Calculated properties

Q: What does RPBE give for K2TaNbO6 (space group R3m) (+1.5% biaxial strain in the (0001) plane) (remark: doubtful)?
A: The directionally averaged hole effective mass (harmonic mean) is 1.683 m_e.

Task: estimate the PBE+D3(BJ) result for Ga4Se3S (space group P3m1) (-2% biaxial strain in the (0001) plane).
Answer: directionally averaged hole effective mass (harmonic mean) 0.305 m_e, strain energy per atom 7.645 meV atom⁻¹ and ⟨σ∥⟩ (tension positive) -2.518 GPa

Q: What does PBE+D3(BJ) give for W2Mo2Se7Te (space group #156)?
A: The directionally averaged hole effective mass (harmonic mean) is 1.231 m_e, the modulus of rigidity (Hill average) is 42.74 GPa, the E_Hill is 102.1 GPa, the elastic constant C11 is 186.8 GPa and the elastic constant C12 is 37.27 GPa.

Q: What does r2SCAN+rVV10 give for InAl4Sb5 (space group R3m) (at 2 GPa)?
A: The directionally averaged hole effective mass (harmonic mean) is 0.215 m_e.

Q: What does GGA-PBE give for Cu2InGaS4 (space group #82) (-1% isotropic strain within the (001) plane)?
A: The directionally averaged hole effective mass (harmonic mean) is 0.217 m_e, the strain energy per atom is 1.100 meV atom⁻¹ and the ⟨σ∥⟩ (tension positive) is -0.806 GPa.

Task: estimate the AM05 result for SnWO5 (space group Cc) (-3% uniaxial strain along [010], other dimensions held) (remark: doubtful).
Answer: directionally averaged hole effective mass (harmonic mean) 7.688 m_e

Q: What does GGA-PBE give for 21R-SiC (space group #160) (+1.2% isotropic strain within the (0001) plane)?
A: The directionally averaged hole effective mass (harmonic mean) is 0.608 m_e, the strain energy per atom is 5.241 meV atom⁻¹ and the ⟨σ∥⟩ (tension positive) is 6.595 GPa.
In the lab, unstrained SiC (alpha, wurtzite, P63mc) shows a hole mass of 1 m_e (300 K).

Task: estimate the GGA-PBE result for a sheet of WMoTe4 (-1.2% biaxial strain in its plane).
Answer: directionally averaged hole effective mass (harmonic mean) 0.543 m_e, strain energy per atom 3.535 meV atom⁻¹ and mean in-plane stress (σxx + σyy)/2 (negative in compression) -1.312 N/m

Task: estimate the r²SCAN result for a sheet of Pb3ICl5.
Answer: directionally averaged hole effective mass (harmonic mean) 2.048 m_e

Q: What does GLLB-SC give for Si3GeO8 (space group #47)?
A: The directionally averaged hole effective mass (harmonic mean) is 1.418 m_e.

Q: What does GGA-PBEsol give for ScAlO3 (space group #160)?
A: The directionally averaged hole effective mass (harmonic mean) is 0.878 m_e, the modulus of rigidity (Hill average) is 96.94 GPa, the E_Hill is 251.3 GPa, the elastic constant C11 is 321.2 GPa and the elastic constant C12 is 154.5 GPa.
As measured, ScAlO3 (perovskite, Pnma) has a shear modulus of 140 GPa (isotropic aggregate).

Task: estimate the r2SCAN+D3(BJ) result for Mo4Se3S5 (space group #8) (-3.6% biaxial strain in (100), no Poisson relaxation).
Answer: directionally averaged hole effective mass (harmonic mean) 1.006 m_e, strain energy per atom 45.21 meV atom⁻¹ and ⟨σ∥⟩ (tension positive) -11.21 GPa

Task: estimate the GGA-PBE result for Mg6S3Te2Se (space group #157) (remark: doubtful).
Answer: directionally averaged hole effective mass (harmonic mean) 0.551 m_e

Task: estimate the PBE+D3 result for Al4TeSe2S (space group P3m1).
Answer: directionally averaged hole effective mass (harmonic mean) 0.316 m_e

Task: estimate the SCAN result for Sr2ZrPbO6 (space group #25) (remark: doubtful).
Answer: directionally averaged hole effective mass (harmonic mean) 1.980 m_e

Task: estimate the SCAN result for HfZrO4 (space group #7) (+0.8% isotropic strain within the (001) plane).
Answer: directionally averaged hole effective mass (harmonic mean) 1.739 m_e

Task: estimate the SCAN result for ScNbO4 (space group #65) ([100]–[001] shear strain: +3.6%).
Answer: directionally averaged hole effective mass (harmonic mean) 2.042 m_e, strain energy per atom 6.465 meV atom⁻¹ and τ_shear 4.847 GPa

Task: estimate the GGA-PBEsol result for GeSi2 (space group #156).
Answer: directionally averaged hole effective mass (harmonic mean) 0.171 m_e

Task: estimate the r²SCAN result for SnGe2O6 (space group #5) (+2.4% biaxial strain in (001), no Poisson relaxation).
Answer: directionally averaged hole effective mass (harmonic mean) 4.496 m_e

Q: What does r²SCAN give for GeSi6C7 (space group R3m) (on the lattice of SnSi6C7)?
A: The directionally averaged hole effective mass (harmonic mean) is 0.562 m_e.

Task: estimate the SCAN result for InAlSb2 (space group #115) ([001]–[110] shear strain: +4.5%).
Answer: directionally averaged hole effective mass (harmonic mean) 0.105 m_e, strain energy per atom 5.897 meV atom⁻¹ and τ_shear 1.532 GPa

Q: What does GGA-PBEsol give for CsZnBr3 (space group #194) (remark: doubtful)?
A: The directionally averaged hole effective mass (harmonic mean) is 1.028 m_e.

Q: What does rev-vdW-DF2 give for Pb3SO6 (space group Cmcm) (remark: doubtful)?
A: The directionally averaged hole effective mass (harmonic mean) is 4.164 m_e.

Q: What does LDA give for Ga2Al5As5Sb2 (space group #160)?
A: The directionally averaged hole effective mass (harmonic mean) is 0.177 m_e.

Task: estimate the GGA-PBEsol result for a freestanding sheet of BiSbSeTe2 (uniaxial strain of +1.6% in the sheet plane, transverse to the shortest primitive vector).
Answer: directionally averaged hole effective mass (harmonic mean) 0.499 m_e

Q: What does GGA-PBE give for Ba2Au3Sc3O8 (space group #155) (remark: doubtful)?
A: The directionally averaged hole effective mass (harmonic mean) is 2.094 m_e.

Task: estimate the WC result for Zn3VN3 (space group #194).
Answer: directionally averaged hole effective mass (harmonic mean) 0.165 m_e

Task: estimate the rev-vdW-DF2 result for W3MoO12 (space group #107) ([001] axis strained uniaxially by +1.6%) (remark: doubtful).
Answer: directionally averaged hole effective mass (harmonic mean) 1.588 m_e

Q: What does LDA give for GaLu3O6 (space group #146) (remark: doubtful)?
A: The directionally averaged hole effective mass (harmonic mean) is 1.222 m_e.

Task: estimate the GGA-PBE result for Ga5InN6 (space group #156) (+1% isotropic strain within the (0001) plane).
Answer: directionally averaged hole effective mass (harmonic mean) 0.482 m_e, strain energy per atom 2.618 meV atom⁻¹ and ⟨σ∥⟩ (tension positive) 3.337 GPa

Q: What does GGA-PBE give for antifluorite Mg2Ge (space group Fm-3m)?
A: The directionally averaged hole effective mass (harmonic mean) is 0.098 m_e.
In the lab, it shows a hole mass of 0.31 m_e (quoted in a review).

Q: What does GGA-PBE give for IrNbS (space group #31)?
A: The directionally averaged hole effective mass (harmonic mean) is 0.435 m_e.